DFT results

Task: estimate the DFT-PBE result for a thin film exposing the (111) face of Rh (roughly 9 Å in thickness, outermost Rh sites occupied by Cu).
Answer: mean distance to the nearest neighbour 2.630 Å, height between the outermost atoms 6.406 Å and distance from a replaced site to the nearest atom of the rest of the film 2.630 Å

Q: What does DFT-r2SCAN give for a neutral As-on-Sb antisite defect in CuPt-ordered Ga2AsSb (28-atom cell, μ_i = μ_i(pure element)) (remark: doubtful: it includes the strain energy of another functional's geometry)?
A: The formation energy is -0.54 eV.

Q: What does PET-OMat-S+D3(BJ) (machine-learned potential) give for a neutral Br-on-Se antisite defect in orthorhombic Br1 Sb1 Se1 [Pnma] (24-atom cell, μ_i = μ_i(pure element))?
A: The formation energy is 0.03 eV.

Q: What does DFT-PBEsol give for S substituting for Cl in a sheet of Ge4P2BrCl (1 in 4) (remark: doubtful)?
A: The work function is 5.43 eV.

Q: What does DFT-PBE give for trigonal As2 Ga1 In3 Sb2 [P3m1]?
A: The formation energy is -0.17 eV per atom.

Q: What does DFT-r2SCAN give for F on the O site (next to 2 Hf and 1 Nb) in monoclinic Hf2 Nb1 O8 Ti1 [C2/m] (with 6.25% fluorine) (remark: doubtful)?
A: The density of states within about 0.4 eV of the Fermi level is 0.421 states/eV per atom.

Task: estimate the SCAN result for the (001) facet of orthorhombic O2 Ti1 [Pnma] (18.0 Å thin film).
Answer: ionization potential 6.92 eV
When O2 Ti1 (P42/mnm) is measured, the ionisation energy is 7.36 eV (single crystal, (001) face, photoelectron spectroscopy).

Q: What does DFT-r2SCAN give for triclinic As4 Pd1 Pt1 [P-1]?
A: The lattice constant a is 4.751 Å, the lattice constant b is 4.775 Å, the lattice constant c is 6.195 Å, the density is 8.317 g/cm³, the mean distance to the nearest neighbour is 2.434 Å and the shortest distance between two atoms is 2.431 Å.